Q: What does LDA give for Cr3SnN (R-3m)?
A: The density of states within about 0.4 eV of the Fermi level is 1.113 states/eV per atom and the largest spin moment on one atom is 0.904 μB.

Task: estimate the HSE06@PBE result for trigonal ordered GaTe0.25Se0.5S0.25 (P3m1).
Answer: calculated band gap 1.0 eV

Q: What does PBEsol give for PtIn2 (Fm-3m) (on the lattice of PtSn2) (remark: without LO-TO splitting)?
A: The top optical phonon is 126 cm-1.

Q: What does PBEsol give for cubic ordered Ba0.5Sr0.5RuO3 (Fm-3m)?
A: The energy of formation is -1.9 eV/atom.

Task: estimate the PBE result for orthorhombic ZrTa (Cmmm) (remark: doubtful: it includes the strain energy of another functional's geometry).
Answer: energy relative to the P-3m1 structure -90.11 meV/atom

Q: What does PBEsol give for rhombohedral Co3PtNi3 (R3m) (+2% [0001] uniaxial strain, lateral dimensions fixed)?
A: The mean distance to the nearest neighbour is 2.480 Å, the shortest distance from Ni to its first shell of neighbours is 2.461 Å and the longest distance from Ni to its first shell of neighbours is 2.683 Å.

Q: What does PBEsol give for hexagonal Cs3As (P6_3/mmc)?
A: The volume is 45 Å³/atom.
In experiments on Cs3As (P63cm), the volume is 46.77 Å³/atom (293 K, diffraction).

Q: What does PBE give for rhombohedral Fe2Ni3 (R-3m) ((0001) plane strained biaxially by -0.75%)?
A: The net moment is 1.4 μB/atom.
Measurements on unstrained Fe0.4Ni0.6 (alloy, Fm-3m) find a saturation moment per atom of 1.45 μB.

Task: estimate the PBE result for an atomically thin sheet of WS2 (both in-plane lattice constants changed by -0.75%).
Answer: calculated band gap 1.9 eV

Q: What does r2SCAN give for tetragonal Li2SrSnS4 (I-42m) (pressurized to 1 GPa)?
A: The mean electron mass is 0.69 m_e.

Task: estimate the PBEsol result for trigonal TiCrMo2N4 (P3m1) (pressurized to 2.5 GPa).
Answer: density of states within about 0.2 eV of the Fermi level 0.465 states/eV per atom

Task: estimate the SevenNet-l3i5 (machine-learned potential) result for monoclinic KLaPdO3 (C2/m) ((010) plane strained biaxially by +1.6%).
Answer: energy relative to the unstrained cell 3.123 meV/atom and mean in-plane stress, positive in tension 1.818 GPa

Task: estimate the LDA result for monoclinic ZnSnF6 (Pm).
Answer: calculated smallest direct gap 1.328 eV

Q: What does PBE+U give for rhombohedral K2Mn3ZrF12 (R-3m)?
A: The largest spin moment on one atom is 4.670 μB.

Task: estimate the PBEsol result for GeIn2Te4 (R-3m).
Answer: density of states within about 0.2 eV of the Fermi level 0.542 states/eV per atom

Q: What does PBEsol give for trigonal ordered Sn0.25Ge0.625Si0.125 (P3m1) ((0001) plane strained biaxially by -2.4%)?
A: The volume is 24 Å³/atom.

Q: What does PBE give for monoclinic TaNbCN (Cm) (-2.4% uniaxial deformation along [100])?
A: The longest distance from Nb to its first shell of neighbours is 2.284 Å and the mean transverse strain is 0.711 %.

Task: estimate the PBE+U result for CsGdGeS4 (P212121).
Answer: energy of formation -1.6 eV/atom

Task: estimate the LDA result for orthorhombic MnFe2PtNi8 (Pmmm).
Answer: spin polarisation near the Fermi level -23.74 % and largest spin moment on one atom 3.008 μB

Task: estimate the HSE06 result for monoclinic ordered ScTa0.5Nb0.5O4 (P2) (+1.2% uniaxial deformation along [100]).
Answer: calculated smallest direct gap 5.243 eV

Task: estimate the PBE+D3(BJ) result for P-AuBr (+2% [100] uniaxial strain, lateral dimensions fixed).
Answer: lowest optical phonon at the zone centre (negative if imaginary) 19.91 cm⁻¹, mean electronic relative permittivity 6.038 and long-wavelength refractive index (mean over directions) 2.457

Q: What does PET-OMAD-S (machine-learned potential) give for orthorhombic LiAgS2 (Pnnm)?
A: The shear modulus (Hill average) is 16.26 GPa, the Young's modulus (Hill average) is 42.97 GPa, the Poisson's ratio (Hill average) is 0.322, the longitudinal speed of sound in a polycrystal is 3.820 km/s, the transverse speed of sound in a polycrystal is 1.959 km/s and the elastic Debye temperature is 251.5 K.

Task: estimate the SCAN result for half-Heusler ThNiSn.
Answer: energy of formation -0.8 eV/atom

Q: What does r2SCAN give for hexagonal WSSe (P-6m2) ((0001) in-plane biaxial strain of +2%, no out-of-plane cell relaxation)?
A: The hole mass (harmonic mean over directions) is 0.629 m_e.

Task: estimate the PBE+D3(BJ) result for monoclinic ordered GaSe0.75S0.25 (Pm) (remark: without LO-TO splitting).
Answer: top optical phonon 320 cm-1
As measured, GaSe0.75S0.25 (alloy, P-6m2) has a highest zone-centre phonon of 324.9 cm⁻¹ (300 K, Raman scattering).

Q: What does PET-OMat-S (machine-learned potential) give for PtCo3SnS2 (R-3m)?
A: The elastic constant C44 is 47.55 GPa.

Q: What does PBE give for cubic perovskite BaFeO3 ((001) plane strained biaxially by -1%)?
A: The net moment is 0.7 μB/atom.
In the lab, unstrained BaFeO3 (cubic perovskite, Pm-3m) shows a saturation moment per atom of 0.7 μB (powder, in a saturating field, magnetisation).

Task: estimate the PBE result for tetragonal Ru2Ni2Cd3B2 (P4/mmm).
Answer: lattice constant a 9.066 Å and lattice constant c 2.904 Å

Task: estimate the PBE+U result for monoclinic Gd2Fe17C (C2/m).
Answer: largest spin moment on one atom 7.070 μB

Task: estimate the PBE result for cubic FePb2TaO6 (Fm-3m) (-3% uniaxial deformation along [001]) (remark: not the ground state).
Answer: net moment 0.5 μB/atom

Q: What does WC give for orthorhombic Ru2IrNi (Pmm2)?
A: The density of states within about 0.2 eV of the Fermi level is 1.189 states/eV per atom and the mean Fermi velocity is 3.115 10⁵ m/s.

Task: estimate the PBEsol result for orthorhombic LuNiC2 (Amm2).
Answer: density of states within about 0.2 eV of the Fermi level 0.275 states/eV per atom and mean Fermi velocity 3.904 10⁵ m/s